We ran DFT (PBEsol) on ZrTaSi2 [P4/mmm, #123] (remark: without LO-TO splitting) and found that its maximum zone-center phonon frequency (no LO-TO splitting) is 412 cm^-1.
When ordered Sc0.25Al0.75N [Cm, #8] is calculated with DFT (PBEsol), the isotropic shear modulus μ (Hill approximation) is 81.00 GPa, the polycrystalline Young's modulus (Hill) is 211.4 GPa, the Γ-point frequency of the computational cell's topmost phonon branch is 732.3 cm^-1, the Hill-averaged Poisson ratio is 0.305, the polycrystalline longitudinal sound velocity is 9.307 km s⁻¹ and the transverse sound velocity vt of the polycrystalline aggregate is 4.932 km s⁻¹.
We ran PET-OMAD-S (machine-learned potential) on ordered AlSb0.5As0.5 [P-4m2, #115] and found that its volume is 25.9 Å^3/atom.
When wurtzite BeO is calculated with DFT-LDA, the volume is 6.8 Å^3/atom. Measurements on it find a volume of 6.90 Å³/atom (diffraction).